First-principles data

DFT (PBEsol) run on Nb2AsP3 (space group Cm) finished: ΔEf = -0.73 eV/atom
HSE06 hybrid DFT run on ordered W0.5Mo0.5O3, two-dimensional crystal, -1.5% biaxial strain in its plane finished: theoretical minimum vertical band gap = 1.990 eV
optB88-vdW run on KHgCl3 (space group Pm-3m) (remark: doubtful) finished: N(E) within ~0.2 eV of EF = 0.031 states/eV per atom
DFT (PBE) run on ZrGeSi2O8 (space group P3) finished: cell volume per atom = 19.3 Å3/atom
PET-MAD-S 1.6 (machine-learned potential) run on ordered BiSbSe0.5Te2.5, two-dimensional crystal, +1.5% uniaxial strain along a shortest lattice vector finished: E(ε) − E(0) = 1.048 meV atom⁻¹, uniaxial stress as force per unit width (positive for tension) = 0.697 N/m
DFT (PBEsol) run on ordered Hf0.25Zr0.75O2 (space group P-4m2), -3% biaxial strain in the (001) plane finished: directionally averaged hole effective mass (harmonic mean) = 1.093 mₑ, E(ε) − E(0) = 38.73 meV atom⁻¹, mean in-plane stress σ∥ (positive = tensile) = -19.10 GPa
DFT (PBEsol) run on MnGeO3 ilmenite finished: ρ = 5.621 g/cc, nearest-neighbor distance averaged over all atoms = 1.919 Å, lattice parameter a = 5.010 Å, unit-cell parameter c = 14.31 Å, ⟨dNN⟩ (Ge site, 6-fold coordination) = 1.917 Å; vs measured: a = 5.013 Å (ilmenite, high-pressure phase); MnGeO3 (orthopyroxene, Pbca): density = 4.777 g/cm³ (calculated from lattice constants, X-ray diffraction)
MACE-MPA-0 (machine-learned potential) run on RbAu3Se2 (space group P-3m1), +0.75% uniaxial strain along [0001] finished: cell volume per atom = 31.8 Å3/atom; vs measured: unstrained RbAu3Se2 (P-3m1): volume = 28.17 Å³/atom (diffraction)
DFT (PBEsol) run on Hf8Al4CN3 (space group P-3m1), +4.5% biaxial strain in the (0001) plane finished: out-of-plane strain normal to (0001) = -3.197 %
MACE-MPA-0+D3(BJ) (machine-learned potential) run on GeSiO4 (space group C2/c) finished: ΔEf = -2.35 eV/atom
rev-vdW-DF2 run on CrSbI (space group P-6m2) finished: theoretical electronic band gap = 0.00 eV
DFT (PBE) run on ordered CdSe0.5Te0.5 (space group R3m) finished: cell volume per atom = 32.9 Å3/atom
DFT (PBEsol) run on OsTeSe (space group Pmn21) finished: ρ = 10.73 g/cc, nearest-neighbor distance averaged over all atoms = 2.507 Å, lattice parameter a = 3.940 Å, lattice constant b = 6.176 Å, unit-cell parameter c = 5.049 Å, ⟨dNN⟩ (Os site, 6-fold coordination) = 2.551 Å
MACE-MPA-0 (machine-learned potential) run on AlB2-type HoB2, +2% biaxial strain in the (0001) plane, other dimensions held finished: E(ε) − E(0) = 12.31 meV atom⁻¹, mean in-plane stress σ∥ (positive = tensile) = 7.920 GPa
revTPSS run on C15 CaPd2, at 4 GPa finished: theoretical electronic band gap = 0.00 eV
DFT (PBE) run on CsLiTeO4 (space group I-4) finished: lowest ω_opt(Γ) (< 0 if imaginary) = 61.52 cm-1, average ε∞ = 2.603